Relaxed structures from a DFT study of GaP (F-43m) with Si on 3.12% of the Ga sites (7.7×10²⁰ cm⁻³); periodic array of neutral dopants, at the undoped r2SCAN lattice

They can include metastable forms, forms that only their symmetry keeps from distorting, and reference structures, such as a clean host or a free molecule. Many lattices were held, and may come from another functional.

A doped cell (31 Ga, 32 P and 1 Si atoms), relaxed in r2SCAN on the undoped crystal's lattice:
64
Lattice="10.904 0 0 0 10.904 0 0 0 10.904" pbc="T T T"
Si -0.001 0.001 0.001
Ga 5.454 0.003 0.002
Ga 8.183 2.726 0.024
Ga 0.002 5.455 0.003
Ga 5.453 5.453 0.001
Ga 2.724 8.184 0.024
P 1.317 1.32 1.32
P 9.585 9.586 1.321
P 6.81 1.368 1.366
P 4.078 4.079 1.361
P 9.54 4.099 1.367
P 1.366 6.812 1.367
P 6.826 6.827 1.363
P 4.096 9.543 1.366
Ga 8.182 0.025 2.723
Ga 5.447 2.731 2.73
Ga 10.881 2.724 2.724
Ga 2.73 5.448 2.73
Ga 8.176 5.459 2.732
Ga 0.024 8.185 2.725
Ga 5.457 8.178 2.73
Ga 2.722 10.884 2.723
P 4.079 1.362 4.079
P 9.539 1.367 4.097
P 1.361 4.08 4.079
P 6.815 4.091 4.091
P 4.091 6.816 4.09
P 9.546 6.829 4.08
P 1.366 9.542 4.098
P 6.827 9.546 4.079
Ga 2.73 2.731 5.447
Ga 8.177 8.178 5.448
Ga 0.001 0.004 5.453
Ga 5.452 0.001 5.454
Ga 8.176 2.732 5.46
Ga 0.001 5.455 5.454
Ga 5.456 5.455 5.455
Ga 2.732 8.177 5.458
P 1.366 1.368 6.811
P 6.827 1.362 6.827
P 4.091 4.091 6.815
P 9.547 4.079 6.828
P 1.364 6.827 6.827
P 6.818 6.818 6.817
P 4.079 9.546 6.829
P 9.543 9.541 6.811
Ga 2.724 0.026 8.183
Ga 0.024 2.723 8.186
Ga 5.458 2.73 8.176
Ga 8.178 5.449 8.176
Ga 2.732 5.457 8.177
Ga 5.449 8.177 8.178
Ga 10.885 8.182 8.183
Ga 8.182 10.882 8.181
P 4.097 1.367 9.542
P 1.366 4.098 9.542
P 6.828 4.08 9.545
P 4.079 6.828 9.546
P 9.541 6.811 9.542
P 6.81 9.541 9.542
P 9.584 1.32 9.586
P 1.321 9.587 9.586
Ga 2.722 2.723 10.884
Ga 8.181 8.182 10.885
